HSE06 gives NiYO3 (P2_1/c) a maximum on-site magnetic moment of 1.62 μB and a J_s of 0.22 T. When it is measured, the ordered moment is 0.7 μB (monoclinic distorted perovskite, insulating state, powder, for Ni).
r²SCAN+rVV10 gives TaSiAs (P4/nmm) a total magnetic moment per atom of 0.00 Bohr magnetons per atom.
r2SCAN predicts that KNi5AlAs2 (P4/mmm) has a total magnetic moment per atom of 0.00 Bohr magnetons per atom.
r²SCAN+U+rVV10 gives VInCl3 (P6_3/mmc) a calculated minimum vertical gap between the valence and conduction bands of 2.67 eV.
HSEsol predicts that Rb3SbSe3 (P213) has an E_f of -1.05 eV/atom.
HSE06 gives cubic ZnIn2S4 (Fd-3m) a calculated minimum vertical gap between the valence and conduction bands of 2.48 eV. When ZnIn2S4 (P63mc) is measured, the band gap is 2.46 eV (powder, diffuse reflectance).
r²SCAN+rVV10 predicts that TaCsF6 (R-3) has an E_f of -3.56 eV/atom.
r²SCAN+U+rVV10 predicts that Cr(OH)Br2·H2O (Cm) has a maximum on-site magnetic moment of 2.47 μB, a J_s of 0.31 T and an energy gain of the FM state over the most stable alternative spin configuration of 1 meV per magnetic atom.
HSE06 gives UCuCsTe3 (Cmcm) a calculated band gap of 1.59 eV.
r²SCAN, from the elastic constants gives V3NiS6 (P1) a polycrystalline longitudinal sound velocity of 5.69 km/s, a v_t (polycrystal) of 3.39 km/s and a Debye temperature (T_D) derived from the elastic tensor of 435 K.
r²SCAN+rVV10 predicts that SnRb4SbI3 (P3m1) has an atomic volume of 43.6 Å3/atom.
r²SCAN+rVV10 gives NiF2 (R-3m) an E_f of -2.18 eV/atom. Experiment gives NiF2 (P42/mnm) a formation enthalpy of -157.2 kcal/mol, or -2.272 eV/atom (298 K).
r²SCAN+rVV10 predicts that Ba2ThTe4 (Cmmm) has an E_f of -1.76 eV/atom.
r2SCAN predicts that ordered Na0.5Li0.5F (P-3m1) has an atomic volume of 10.0 Å3/atom.
r²SCAN+rVV10 gives Ta2BaSe4 (P-6m2) a compression modulus of 71 GPa.
PBE gives MnRb2F5 (P4/mmm) a crystal density of 3.31 g/cm3, a formation energy with respect to competing phases of -28 meV atom⁻¹ and a cohesive energy per atom of 4.10 eV/atom.